Crystal & Space group & System & Theory & Remark & Result & measured \\
\hline
orthorhombic W5Mo intermetallic & Cmmm & (010) facet, t_film = 9.0 Å & PET-OMat-S (machine-learned potential) & - & surface energy per unit area 3.1 J/m2 & - \\
FeB-type TiSi & Pnma & (100) surface, 12.9 Å film & optB86b-vdW & doubtful: it includes the strain energy of another functional's geometry & surface energy per unit area 2.7 J/m2 & - \\
body-centered cubic tungsten & - & (110) facet, t_film = 8.9 Å & PBEsol & - & workfunction 5.0 eV & work function 5.25 eV (bcc, (110) face, thermionic emission) \\
rhombohedral WTi3C4 (tungsten titanium carbide) & R-3m & - & PBEsol & - & a-axis length 3.040 angstrom; c 29.92 angstrom; density ρ 7.812 g/cm³; mean nearest-neighbor separation 2.148 angstrom; shortest interatomic distance d_min 2.140 angstrom & - \\
YCuZn2 & Fm-3m & - & rSCAN & - & heat of formation -0.2 eV/atom & - \\
WSeS & C2/m & sheet, 1 layer & r2SCAN+D3(BJ) & - & ionization potential (IP) 5.6 eV & - \\
rhombohedral MgZnTe2 (magnesium zinc telluride) & R3m & - & PBEsol & - & a-axis length 4.403 angstrom; c 21.82 angstrom; density ρ 4.689 g/cm³; mean nearest-neighbor separation 2.670 angstrom; shortest interatomic distance d_min 2.634 angstrom & - \\
CoNiGeSi & Pmc21 & - & PBEsol & - & a-axis length 3.208 angstrom; b-axis lattice constant 5.825 angstrom; c 5.243 angstrom; density ρ 7.401 g/cm³; mean nearest-neighbor separation 2.283 angstrom; shortest interatomic distance d_min 2.271 angstrom & - \\
Na2BrCl & P4/mmm & - & PET-OMAD-S (machine-learned potential) & - & heat of formation -1.7 eV/atom & - \\
ZrPtSSe3 & P3m1 & neutral S-on-Se antisite (site 2 of 3), 24-atom cell & SCAN & - & electronic DOS in a window of about ±0.4 eV centered on the Fermi energy 0.095 states/eV per atom & - \\
ZnHg2S2Se & P3m1 & (11-20) surface, 8.3 Å film & PBE & - & E_vac − E_CBM 4.7 eV & - \\
LiCa2Ag3 & P-3m1 & - & LDA & doubtful: the cell and its end members may not have kept one structure & ΔH_mix relative to LiAg (Pm-3m) and CaAg (Pm-3m) 69.08 meV/atom & - \\
MgO & Fm-3m & (110) surface, 14.9 Å film & PBE & - & calculated minimum direct energy gap 2.125 eV & bulk MgO (magnesia, Fm-3m): band gap 7.8 eV \\
monoclinic BiSbN2F2 & C2/c & two-dimensional crystal, 1-layer & LDA & doubtful: it includes the strain energy of another functional's geometry & heat of formation -0.9 eV/atom & - \\
hexagonal Ti3Ag intermetallic & P63/mmc & (0001) facet, t_film = 4.8 Å & PBEsol & - & electronic DOS in a window of about ±0.2 eV centered on the Fermi energy 1.841 states/eV per atom & - \\
In2GaAlAs4 & Cm & (010) surface, 6.3 Å film & PBE & - & E_vac − E_CBM 4.6 eV & - \\
monoclinic Y2ScAl3N6 (yttrium scandium aluminum nitride) & C2/m & - & LDA & - & effective mass of electrons 0.32 m_e & - \\
hexagonal WMoSe4 (tungsten molybdenum selenide) & P-6m2 & - & PBE+D3(BJ) & - & volume per atom 20 Å³/atom & - \\
orthorhombic WCoB (tungsten cobalt boride) & Pnma & (001) facet, t_film = 9.8 Å & PBEsol & - & surface energy per unit area 4.4 J/m2 & - \\
MnTi2O4 spinel & - & - & PBE & - & total magnetic moment per atom 0.5 μ_B/atom & - \\
orthorhombic CuAl5O8 (copper aluminum oxide) & Pmna & - & PBE+U & doubtful & hole effective mass (harmonic mean over directions) 2.800 m_e & - \\
monoclinic Mo4S6SeTe & Pm & bromine-for-sulfur substitution (site 5 of 6), 1-in-12 replacement & PET-OMat-S+D3(BJ) (machine-learned potential) & - & substitution energy 0.9 eV & - \\
cubic STO & Pm-3m & lanthanum-for-strontium substitution, 25% La-doped & SCAN & doubtful: the moment doesn't fit the electron count, so bands are partly filled on this k-mesh & net spin magnetic moment per cell 0.621 μ_B; largest on-site spin moment 0.148 μ_B & - \\
hexagonal LaY intermetallic & P63/mmc & - & r2SCAN & - & electronic DOS in a window of about ±0.2 eV centered on the Fermi energy 1.377 states/eV per atom; ⟨v_F⟩ 2.823 10⁵ m/s & - \\
3R-gallium selenide & - & two-dimensional crystal, 3 layers thick & PBE+D3(BJ) & - & cleavage energy E_cl 0.3 J/m2 & - \\
monoclinic Pt4GeSi3 & Pm & silver-for-platinum substitution (site 3 of 4), 1-in-16 replacement & rev-vdW-DF2 & doubtful: it includes the strain energy of another functional's geometry & substitution energy 1.8 eV & - \\
monoclinic ZnSiPAs & Cc & aluminum-for-silicon substitution, 1-in-8 replacement & PBEsol & - & a-axis length 7.761 angstrom; b-axis lattice constant 7.746 angstrom; c 6.590 angstrom; mean dopant-site bond length (CN = 4) 2.387 angstrom; relative change in volume per atom 0.690 % & - \\
monoclinic Ge5S2Te3 & Cm & - & PET-MAD-S 1.6 (machine-learned potential) & without LO-TO splitting & highest Γ-point phonon frequency 273 cm⁻¹ & - \\
tetragonal TiVMnFe intermetallic & P4mm & (110) facet, t_film = 6.1 Å & PBEsol & doubtful & mean nearest-neighbor separation 2.397 angstrom; film thickness measured between the outermost atomic centers 4.292 angstrom; shortest interatomic distance d_min 2.338 angstrom & - \\
vacancy-ordered double perovskite cesium hexabromostannate & - & - & r2SCAN & - & a-axis length 10.98 angstrom; density ρ 4.338 g/cm³; mean nearest-neighbor separation 2.908 angstrom; shortest interatomic distance d_min 2.630 angstrom & a = 10.77 Å (powder, diffraction) \\
C49 titanium disilicide & Cmcm & neutral silicon vacancy (8-fold site), supercell of 30 atoms & LDA & - & electronic DOS in a window of about ±0.4 eV centered on the Fermi energy 0.328 states/eV per atom & - \\
rhombohedral MgZnSSe & R3m & (11-20) facet, t_film = 6.0 Å & r2SCAN & - & surface energy per unit area 0.5 J/m2 & - \\